Benchmark for HgCrF6 (R-3)

Lattice constant c: calculated: r2SCAN meta-GGA 14.26 Å | measured: 14.265 Å (diffraction)
Lattice constant a: calculated: r2SCAN meta-GGA 5.125 Å | measured: 5.128 Å (diffraction)
Volume: calculated: r2SCAN+U 13.52 Å³/atom; PET-OMat-S (machine-learned potential) 15.45 Å³/atom; MACE-MPA-0 (machine-learned potential) 15.34 Å³/atom; DFT (PBE) 15.01 Å³/atom; r2SCAN meta-GGA 13.28 Å³/atom; HSE06 hybrid DFT 14.9 Å³/atom; DFT (PBEsol) 13.54 Å³/atom; r2SCAN+rVV10 12.94 Å³/atom | measured: 13.54 Å³/atom (diffraction)